DFT results

Crystal	Space group	Case	Theory	Remark	Result	lab value
NaTiNI	R3m	-	DFT (PBE)	doubtful: it includes the strain energy of another functional's geometry	ΔHf -0.7 eV/atom	-
Cs-Pt compound Cs2Pt	P63/mmc	-	HSE06 hybrid DFT	-	calculated energy gap 2.6 eV	-
cubic Cs3Sb	Fm-3m	-	DFT (PBEsol)	-	V/N 46 Å^3/atom	-
gadolinium aluminum boride Gd3AlB	Pm-3m	-	DFT (PBE)	-	net magnetic moment μ 4.3 μ_B/atom	-
Pt2Se4Te2V	P-3m1	P = 4 GPa	PBE+D3(BJ)	-	length of lattice vector a 3.770 Å; cell parameter along the c axis 14.96 Å; density 9.125 g/cm3; mean nearest-neighbour distance 2.560 Å; min. Se–1NN distance 2.546 Å; distance from selenium to the furthest atom in its first coordination sphere 2.550 Å	-
β-Co	-	-	optB88-vdW	-	density of states within about 0.2 eV of the Fermi energy 1.198 states/eV per atom; average electron speed at the Fermi level 3.606 10⁵ m/s; degree of spin polarisation around EF -75.35 %; VRH shear modulus G 99.93 GPa; VRH Young's modulus 259.6 GPa; elastic stiffness constant C11 294.0 GPa	Young's modulus = 199.7 GPa (β (fcc), 298 K), C11 = 225 GPa (298 K); Co (P63/mmc): shear modulus = 79 GPa
hafnium niobium nitride Hf2NbN3	P-3m1	in the Hf2ZrN3 lattice	DFT (PBE)	-	mean nearest-neighbour distance 2.258 Å; Nb-site bond length averaged over the 6 nearest neighbours 2.291 Å	-
ZrS2	P21/c	-	HSE06@PBE	-	calculated direct band gap 1.920 eV	-
indium scandium oxide InScO3	R-3c	-	DFT (PBE)	-	hole effective mass mh* harmonically averaged over directions 0.770 mₑ	-
AsCdMg2P	P3m1	in the Mg2ZnPAs lattice	DFT (PBE)	without LO-TO splitting	top zone-centre optical mode 327 cm^-1	-
barium aluminum tantalum oxide Ba2AlTaO6	P4/mmm	biaxially strained by -1% in the (001) plane	r2SCAN meta-GGA	doubtful	electron effective mass 0.43 mₑ	-
BiGeSbTe4	R3m	-	rev-vdW-DF2	-	length of lattice vector a 4.315 Å; cell parameter along the c axis 41.54 Å; density 6.794 g/cm3; mean nearest-neighbour distance 3.011 Å; min. Sb–1NN distance 3.034 Å; distance from antimony to the furthest atom in its first coordination sphere 3.163 Å	-